First-principles data

Task: estimate the HSE06 result for tetragonal ordered Ba₀.₅Ca₀.₅TiO₃ in #99.
Answer: calculated smallest direct gap 3.580 eV

Q: What does PBE give for Mn3OsSi3 in Pnma?
A: The V/N is 14 Å³/atom.

Q: What does PET-OMat-S (machine-learned potential) give for trigonal ordered Sn₀.₃₇₅Ge₀.₆₂₅ in #156 (-1% biaxial strain in the (0001) plane)?
A: The E_strain is 2.134 meV atom⁻¹ and the half-trace of the in-plane stress tensor (compression negative) is -1.196 GPa.

Q: What does HSE06@PBE give for orthorhombic Al₃Ga₃NAs₅ in #25 (-1.6% biaxial strain in the (001) plane)?
A: The calculated band gap is 1.1 eV.

Q: What does PET-MAD-S 1.6 (machine-learned potential) give for monoclinic Cd₅HgTe₆ in #8?
A: The E_f is -0.5 eV per atom.

Task: estimate the SevenNet-l3i5 (machine-learned potential) result for tetragonal HfSiO₄ in #115.
Answer: V/N 10 Å³/atom
Experimentally, HfSiO4 (I41/amd) has a volume of 10.73 Å³/atom (diffraction).

Task: estimate the HSE06 result for WMoSe3Te in P3m1 (-2.4% uniaxial strain along [0001]).
Answer: calculated smallest direct gap 1.812 eV

Task: estimate the PET-OMAD-S (machine-learned potential) result for hexagonal LiCs₅Se₃ in #189 (at 2 GPa).
Answer: V/N 36 Å³/atom

Q: What does PET-OMat-S (machine-learned potential) give for orthorhombic MoWNb in #42?
A: The V/N is 17 Å³/atom.

Q: What does PBEsol give for cubic GaCr₃ in #223?
A: The V/N is 12 Å³/atom.
In the lab, it shows a volume of 12.58 Å³/atom (diffraction).

Q: What does PBE0 give for monoclinic Pt₃S₂Se₄ in #12?
A: The calculated band gap is 0.6 eV.

Task: estimate the r²SCAN result for WReSSe3 in P3m1 (remark: doubtful: it includes the strain energy of another functional's geometry).
Answer: E_f -0.4 eV per atom

Q: What does PET-OMAD-S (machine-learned potential) give for hexagonal Ag₃La₃Si₂Ge in #174 (-0.5% biaxial strain in the (0001) plane)?
A: The E_strain is 0.263 meV atom⁻¹ and the half-trace of the in-plane stress tensor (compression negative) is -0.392 GPa.

Q: What does MACE-MPA-0 (machine-learned potential) give for PbNbAsO6 in P312?
A: The E_f is -1.9 eV per atom.

Task: estimate the RPBE result for an isolated sheet of CaBr₂.
Answer: electron affinity 2.4 eV

Q: What does PBEsol give for hexagonal Ti₂SiPb in #187 (-0.5% biaxial strain in the (0001) plane)?
A: The lattice parameter a is 3.454 angstrom, the unit cell dimension c is 7.400 angstrom, the density is 7.190 g/cm³, the average distance from each atom to its closest neighbor is 2.615 angstrom, the shortest Ti–neighbor distance in the first coordination shell is 2.497 angstrom and the maximum first-shell bond length around titanium is 2.497 angstrom.